First-principles data

PBEsol run on GaInHf₄ (Cmmm, orthorhombic), ε_[010] = +2.4%, uniaxial finished: atomic volume = 20.4 Å^3/atom
MACE-MPA-0 (machine-learned potential) run on TiW₅N₆ (P3m1, trigonal) finished: incompressibility = 186 GPa
LDA run on W₃NbS₇Se (P3m1, trigonal) (remark: doubtful: it includes the strain energy of another functional's geometry) finished: ΔE_f = -1.08 eV/atom
LDA+SOC run on BaAgAl2 (R-3m) finished: ΔE_f = -0.25 eV/atom
HSE06+BSE run on InWO₄ (P-3m1, trigonal) (remark: doubtful: the result may have an error that comes from the set-up or the analysis) finished: lowest optically allowed excitonic transition energy = 4.226 eV
PBEsol run on Be₃Zn₄S₆Se (R3m, rhombohedral) finished: ΔE_f = -0.86 eV/atom
PBEsol run on CaIrRhO6 (P-31m), on the lattice of SrIrRhO6 finished: net magnetic moment μ = 0.22 Bohr magnetons per atom
PBEsol run on Cu₃RuMg₄ (P4/mmm, tetragonal) finished: average DOS within approximately ±0.2 eV of the Fermi level = 0.597 states/eV per atom
r2SCAN+D3(BJ) run on SO₃ (P2₁/c, monoclinic), ε_[001] = +2%, uniaxial finished: unit-cell parameter a = 6.016 Å, b = 4.038 Å, c = 8.996 Å, ρ = 2.593 g/cc, average nearest-neighbor distance ⟨d_NN⟩ = 1.458 Å, min. S–1NN distance = 1.401 Å [experimental value: SO3 (P21/c): a = 6.2, b = 4.06, c = 9.31 Å (X-ray diffraction, on the paper's own axes); unstrained SO3 (asbestos-like form, P21/c): density 2.42 g/cm³]
PBEsol run on HgK₂Rb₃Sb₂ (R-3m, rhombohedral) finished: ΔE_f = -0.34 eV/atom
HSE06 run on Ga₂Ni₃IrMn₂ (P-4m2, tetragonal) (remark: doubtful: it includes the strain energy of another functional's geometry) finished: ΔE_f = -0.45 eV/atom
GFN1-xTB (tight binding) run on GeSiC (Ima2, orthorhombic), at a pressure of 4.5 GPa finished: average DOS within approximately ±0.2 eV of the Fermi level = 0.375 states/eV per atom
r2SCAN+rVV10 run on Rh₇Au (Fm-3m, cubic), ε_[110] = +2.4%, uniaxial finished: average DOS within approximately ±0.2 eV of the Fermi level = 1.594 states/eV per atom, E(ε) − E(0) = 7.816 meV atom⁻¹, stress along the uniaxial loading direction (positive for tension) = 7.161 GPa
r²SCAN run on Al₂Au₂Li₂Sr (R-3m, rhombohedral) finished: ρ = 6.191 g/cc, average nearest-neighbor distance ⟨d_NN⟩ = 2.754 Å, unit-cell parameter a = 4.419 Å, c = 26.14 Å, average of the 10 shortest interatomic distances from the Li site = 2.894 Å
r2SCAN+D3(BJ) run on C₁₈H₄F₄N₄S₄ (P-1, triclinic) finished: orientationally averaged effective hole mass (harmonic average) = 2.701 m_0
LDA run on InMg₇ (P-6m2, hexagonal) finished: average DOS within approximately ±0.2 eV of the Fermi level = 0.392 states/eV per atom
GW (G0W0 from r2SCAN) run on PtCdLa₂O₆ (R-3, rhombohedral) finished: calculated electronic band gap = 3.45 eV
HISS run on CrZrP (Pnma, orthorhombic) finished: calculated electronic band gap = 0.00 eV
rVV10 run on Pb₂LiRbS₃ (Cm, monoclinic) finished: calculated E_g^dir = 1.342 eV
r²SCAN run on Hg₃CdBe₃S₇ (R3m, rhombohedral), ε_[0001] = +1%, uniaxial finished: mean transverse strain ε_trans = -0.374 %
mBEEF run on CrSrPO₂ (P4/mmm, tetragonal), at a pressure of 4 GPa finished: atomic volume = 13.7 Å^3/atom
PBEsol run on Sr4BiSbBr2 (P21/m) finished: ΔE_f = -1.46 eV/atom
RPA@PBEsol run on alpha-AuTi (remark: doubtful: it includes the strain energy of another functional's geometry) finished: ΔE_f = -0.46 eV/atom
HSE06 run on Al₅Ag₂ (C2/m, monoclinic) finished: calculated electronic band gap = 0.00 eV